| Compound | Space group | Case | Functional | Remark | Result | measured |
|---|---|---|---|---|---|---|
| tetragonal SrPdAgGe2 | I-4m2, no. 119 | Zn at the Pd position, site fraction 1/5 | r²SCAN+rVV10 | - | density of states within about 0.4 eV of the Fermi level 0.383 states/eV per atom | - |
| L12 TiPt3 | Pm-3m, no. 221 | Pb at the Ti position, site fraction 1/8 | r²SCAN | doubtful | density of states within about 0.4 eV of the Fermi level 0.558 states/eV per atom | - |
| tetragonal Ta5Nb4Pd | P4/mmm, no. 123 | (101) surface, thickness t = 12.8 Å | rev-vdW-DF2 | - | density of states within about 0.2 eV of the Fermi level 1.006 states/eV per atom | - |
| trigonal W2SSeTe2 | P3m1, no. 156 | P at the Se position, site fraction 1/4 | HSE | - | theoretical gap between filled and empty levels 0.000 eV | - |
| Zn3Ga2Se6 | R3 | neutral Ga vacancy (site 2 of 2), 44-atom cell | DSH | - | theoretical widest gap near the Fermi level 1.743 eV; largest spin moment on one atom 0.396 μB | - |
| monoclinic Ba2OHI | C2/m, no. 12 | (100) surface, thickness t = 6.1 Å | HSE | - | theoretical smallest direct gap 4.082 eV | - |
| orthorhombic CaMgS2 | Cmcm, no. 63 | (001) surface, thickness t = 10.9 Å | HISS | - | theoretical smallest direct gap 4.793 eV | - |
| monoclinic Mg15Rh3CuHg2 | C2/m, no. 12 | - | HSE | - | formation energy -0.26 eV per atom | - |
| SrAl2O4 | Ama2 | N substituting for O (site 1 of 3), 12.5% N | HSE | - | theoretical widest gap near the Fermi level 2.507 eV; theoretical gap between filled and empty levels 2.507 eV; net spin moment of the cell 1 μB; largest spin moment on one atom 0.627 μB | undoped SrAl2O4 (P21): band gap = 6.5 eV |
| rhombohedral Cu2Ni3Ge2 | R-3m, no. 166 | neutral vacancy on the Cu sublattice, periodic cell with 28 atoms | r²SCAN | - | mean outward shift of the defect site's first shell of neighbours 0.025 Å; largest shift of a host atom 0.289 Å | - |
| trigonal NbMoN | P3m1, no. 156 | neutral vacancy on the Nb sublattice, pure-element reservoirs, 27-atom supercell | MS-PBEl | doubtful: it includes the strain energy of another functional's geometry | formation energy 1.19 eV | - |
| monoclinic Sc5HfN4 | C2/m, no. 12 | (100) surface, thickness t = 20.2 Å | SG4 | doubtful: it includes the strain energy of another functional's geometry | surface energy 1.26 J/m² | - |
| tetragonal Y2MnAsO8 | I-4m2, no. 119 | - | GGA-PBEsol | - | formation energy -2.47 eV per atom | - |
| cubic NaRaIrH6 | F-43m, no. 216 | neutral antisite Ir on the Na sublattice, periodic cell with 36 atoms | r²SCAN | - | net spin moment of the cell 2 μB; largest spin moment on one atom 1.760 μB | - |
| trigonal ZrPdAs | P31m, no. 157 | - | r²SCAN | - | lattice constant a 6.731 Å; lattice constant c 3.964 Å | - |
| rhombohedral Ti2PS2 | R-3m, no. 166 | sheet, 3-layer stack | rVV10 | - | density of states within about 0.2 eV of the Fermi level 0.512 states/eV per atom | - |
| CaMgGe | Pnma | (001) surface, 16.6 Å film | HSE | - | ionization energy 2.67 eV | - |
| cubic HfV3N4 | Pm-3m, no. 221 | - | PBEsol+DMFT | - | theoretical band gap 0.00 eV | - |
| monoclinic Sc6Te3SeS2 | C2/m, no. 12 | (010) surface, thickness t = 5.8 Å | r²SCAN | - | work function 3.06 eV | - |
| cubic Cs3SO4F | P-43m, no. 215 | neutral vacancy on the O sublattice, pure-element reservoirs, 36-atom supercell | HSE | doubtful: it includes the strain energy of another functional's geometry | formation energy 3.37 eV | - |
| trigonal Ba3ScNb2O9 | P-3m1, no. 164 | La at the Ba position (site 2 of 2), site fraction 1/6 | r²SCAN | doubtful: it includes the strain energy of another functional's geometry | substitution energy 0.25 eV | - |
| orthorhombic Ba4GaO | Pmn21, no. 31 | (100) surface, thickness t = 10.6 Å | DFT-LDA | doubtful: it includes the strain energy of another functional's geometry | surface energy 0.33 J/m² | - |
| tetragonal Nb2Pd | I4/mcm, no. 140 | - | WC | - | theoretical band gap 0.00 eV | - |
| cubic RuRh3 | Pm-3m, no. 221 | (111) surface, thickness t = 8.7 Å | HSE | doubtful | density of states within about 0.2 eV of the Fermi level 0.994 states/eV per atom | - |